Q: What does PBEsol+U give for tetragonal Sn2TiO4 [#135]?
A: The theoretical width of the largest electronic gap close to E_F is 1.291 eV and the theoretical E_gap (HOMO-LUMO) is 1.291 eV.
As measured, Sn2TiO4 (P42/mbc) has an optical gap of 1.5 eV (roughly, the onset of the photovoltage, at an unstated temperature, by surface photovoltage spectroscopy, on a powder).

Task: estimate the HSE06 hybrid DFT result for Ge_Al (next to 1 As and 3 P) in rhombohedral Ga5Al2P4As3 [#160] (1 in every 6 substituted) (remark: doubtful: the k-mesh, or the interpolation on it, may be too coarse).
Answer: theoretical width of the largest electronic gap close to E_F 0.993 eV, M_tot per cell 1 μ_B and highest spin magnetic moment among all atomic sites 0.132 μ_B

Q: What does MVS give for K substituting for Cs (site 2 of 2) in Cs3As2Cl9 [P-3m1] (11.1% K)?
A: The theoretical width of the largest electronic gap close to E_F is 3.151 eV and the theoretical E_gap (HOMO-LUMO) is 3.151 eV.

Task: estimate the HSE06 hybrid DFT result for rhombohedral ordered In0.25Al0.75Sb [#160].
Answer: theoretical width of the largest electronic gap close to E_F 1.461 eV and theoretical E_gap (HOMO-LUMO) 1.461 eV

Task: estimate the SCAN0 result for orthorhombic SrCaHgP2 [#36].
Answer: theoretical width of the largest electronic gap close to E_F 1.893 eV and theoretical E_gap (HOMO-LUMO) 1.893 eV

Task: estimate the HSE06 hybrid DFT result for S_Te (site 2 of 4) in trigonal WMo2Se2Te4 [#156] (1 in every 28 substituted).
Answer: theoretical width of the largest electronic gap close to E_F 0.972 eV and theoretical E_gap (HOMO-LUMO) 0.972 eV

Task: estimate the DD-RSH-CAM result for La2Sn2O7 [Fd-3m].
Answer: theoretical width of the largest electronic gap close to E_F 5.751 eV and theoretical E_gap (HOMO-LUMO) 5.751 eV
Experimentally, it has a band gap of 4.3 eV (pyrochlore).

Task: estimate the HSE06 hybrid DFT result for Ag_Mn in tetragonal MnBi2S4 [#141] (1 in every 4 substituted).
Answer: theoretical width of the largest electronic gap close to E_F 1.688 eV, theoretical E_gap (HOMO-LUMO) 0.000 eV, M_tot per cell 4 μ_B and highest spin magnetic moment among all atomic sites 4.394 μ_B

Task: estimate the rVV10 result for rhombohedral ordered W0.5Mo0.5S1.5Te0.5 [#160].
Answer: theoretical width of the largest electronic gap close to E_F 0.377 eV and theoretical E_gap (HOMO-LUMO) 0.377 eV

Task: estimate the HSE06 hybrid DFT result for triclinic Cd4Zn2S3Te3 [#1].
Answer: theoretical width of the largest electronic gap close to E_F 0.984 eV and theoretical E_gap (HOMO-LUMO) 0.984 eV

Task: estimate the SCAN+rVV10 result for trigonal MgHgZn4S6 [#156].
Answer: theoretical width of the largest electronic gap close to E_F 1.312 eV and theoretical E_gap (HOMO-LUMO) 1.312 eV

Task: estimate the HSE06 hybrid DFT result for tetragonal In6P5As [#115].
Answer: theoretical width of the largest electronic gap close to E_F 1.176 eV and theoretical E_gap (HOMO-LUMO) 1.176 eV

Q: What does r2SCAN meta-GGA give for Ar_i^{×} in trigonal RaMnTeO6 [#149] (supercell size: 27 atoms)?
A: The theoretical width of the largest electronic gap close to E_F is 2.154 eV and the theoretical E_gap (HOMO-LUMO) is 2.154 eV.

Task: estimate the HSE06 hybrid DFT result for Hf_Sc in wolframite-type scandium niobate (1 in every 4 substituted).
Answer: theoretical width of the largest electronic gap close to E_F 3.837 eV, theoretical E_gap (HOMO-LUMO) 0.765 eV, M_tot per cell 1 μ_B and highest spin magnetic moment among all atomic sites 0.525 μ_B
Measurements on undoped ScNbO4 (monoclinic wolframite-type, P2/c) find a band gap of 4.8 eV (powder, UV-vis diffuse reflectance).

Q: What does DFT (PBEsol) give for Br_Se in triclinic CdAl2S3Se [#1] (1 in every 5 substituted)?
A: The theoretical width of the largest electronic gap close to E_F is 2.336 eV and the theoretical E_gap (HOMO-LUMO) is 0.000 eV.

Q: What does BEEF-vdW give for Br_At in tetragonal Fr2LiYAt6 [#139] (1 in every 18 substituted)?
A: The theoretical width of the largest electronic gap close to E_F is 2.680 eV and the theoretical E_gap (HOMO-LUMO) is 2.680 eV.